Simulation summary

With SevenNet-l3i5 (machine-learned potential), we obtain for ordered Mg0.75Zn0.25Se0.5S0.5 in P4/mmm (remark: doubtful: the cell and its end members may not have kept one structure) an energy of mixing from Mg3ZnS4 and Mg3ZnSe4 in the Pm-3m structure of 10.51 meV/atom.
Calculations on intermetallic Cu2SnBi in P-6m2 with MS2 (remark: doubtful) yield a mean Fermi velocity of 8.481 10⁵ m/s.
With DFT (PBEsol), we obtain for Mg4SSe3 in P-6m2 a formation energy of -1.25 eV/atom.
Calculations on a nanosheet of Hf1 S1 Se1 in C2/m (1 monolayer) with r²SCAN+D3(BJ) yield an ionization potential of 6.18 eV.
Measurements on C (P63/mmc) find a volume of 8.82 Å³/atom (diffraction). Calculations on graphite (carbon) in P6_3/mmc with DFT-LDA yield a volume of 8.6 Å³/atom.
With rev-vdW-DF2+U, we obtain for W at the vanadium position (W_V) in cubic perovskite RbVF3 (substituted fraction x = 1/8) a net spin moment of the cell of 0.925 μB and a largest spin moment on one atom of 2.733 μB.
With DFT-LDA, we obtain for the (10-10) facet of hafnium iron germanide (HfFeGe) in P-62m (film thickness 5.6 Å) (remark: doubtful: it includes the strain energy of another functional's geometry) a surface energy of 2.91 J/m2.
With DFT (PBEsol), we obtain for Sb at the Si position (Sb_Si) (site 2 of 2) in ordered Si0.5Ge0.5 in P6_3mc (substituted fraction x = 1/16) a substitution energy of 0.80 eV.